First-principles data

hybrid DFT (HSE06) gives monoclinic ordered Ni₄Sn₀.₅Ge₀.₅ (space group C2/m) (in the unit cell of Pd₈SnGe) a calculated E_gap of 0.00 eV.

WC gives hexagonal RbLiSe (space group P6̄m2) a calculated E_gap of 2.00 eV.

HSE06+D3 predicts that trigonal AlAsSnSe (space group P3m1) has a calculated E_gap of 1.25 eV.

hybrid DFT (HSE06) predicts that tetragonal TiVC (space group I4̄2d) has a calculated E_gap of 0.00 eV.

vdW-DF gives monoclinic RbTlPdF₃Br (space group Pm) (under biaxial strain of -1% in the (001) plane) a calculated E_gap of 1.01 eV.

hybrid DFT (HSE06) predicts that tetragonal LuScV₂O₈ (space group I4̄) has a calculated E_gap of 4.17 eV.

hybrid DFT (HSE06) predicts that orthorhombic Ca₂MgO₃ (space group Immm) (pressure: 1.5 GPa) has a calculated E_gap of 5.89 eV.

PBEsol+D3(BJ)+U predicts that tetragonal CuAgZnSnS₄ (space group I4̄) has a calculated E_gap of 0.41 eV. In the lab, CuAgZnSnS4 (I-4) shows a band gap of 1.57 eV (film, reflectance).

HSE06+D3 gives orthorhombic GeH₃Cl (germyl chloride) (space group Cmc2₁) a calculated E_gap of 6.15 eV.

HISS predicts that kagome iron germanide (+3% biaxial strain in (101̄0), no Poisson relaxation) has a calculated E_gap of 0.00 eV. Experiment gives unstrained FeGe (hexagonal kagome (CoSn type), P6/mmm) a band gap of 0 eV (metallic, no gap).

DFT (r2SCAN) predicts that ScMnFeCo3 (space group R3m) has a calculated E_gap of 0.00 eV.

DFT (r2SCAN) predicts that monoclinic Hf₃N₄ (hafnium(IV) nitride) (space group C2/m) (under biaxial strain of -2.25% in the (001) plane) has a calculated E_gap of 1.15 eV. When unstrained Hf3N4 (I-43d) is measured, the band gap is 2.05 eV (soft X-ray absorption and emission spectroscopy).

DFT (r2SCAN) gives tetragonal ordered Mg₀.₅Zn₀.₅Te (space group P4̄m2) ((4+4) SL) a calculated E_gap of 2.13 eV.

hybrid DFT (HSE06) gives rhombohedral germanium monotelluride (pressure: 1 GPa) a calculated E_gap of 0.69 eV. Measurements on GeTe (R3m) at ambient pressure find an optical gap of 0.8 eV (crystalline, approximate absorption edge, probably Burstein-shifted above the true gap).

WC predicts that MgAl2Se4 (space group I-42m) has a calculated E_gap of 1.96 eV.

evGW@r2SCAN predicts that orthorhombic Zn₃Se₂Te (space group Pmm2) has a calculated E_gap of 2.45 eV.

r2SCAN+SOC gives SrAuSF (space group P4/nmm) a calculated E_gap of 0.53 eV.

r2SCAN0 predicts that tetragonal Cs₂Li₄Br₅Cl (space group I4̄2m) (pressure: 0.5 GPa) has a calculated E_gap of 7.03 eV.

DFT (r2SCAN) predicts that tetragonal Fe₄HfSi₃ (space group P4/mmm) (-3% biaxial strain in (001), no Poisson relaxation) has a calculated E_gap of 0.00 eV.

DFT (r2SCAN) predicts that monoclinic CsVOBr₄ (space group C2) has a calculated E_gap of 0.92 eV.

hybrid DFT (HSE06) gives monoclinic K₂GaScO₄ (space group P2/m) a calculated E_gap of 4.94 eV.

SCAN+rVV10 predicts that wurtzite indium(III) arsenide has a calculated E_gap of 0.00 eV. Measurements on InAs (wurtzite, P63mc) find a band gap of 0.44 eV (nanostructure, 300 K, polarized photocurrent spectroscopy).

HSE12s predicts that rhombohedral Ta₂W₄Mo (space group R3̄m) has a calculated E_gap of 0.00 eV.

HISS gives tetragonal Rb₃CdH₅ (space group I4/mcm) a calculated E_gap of 4.57 eV.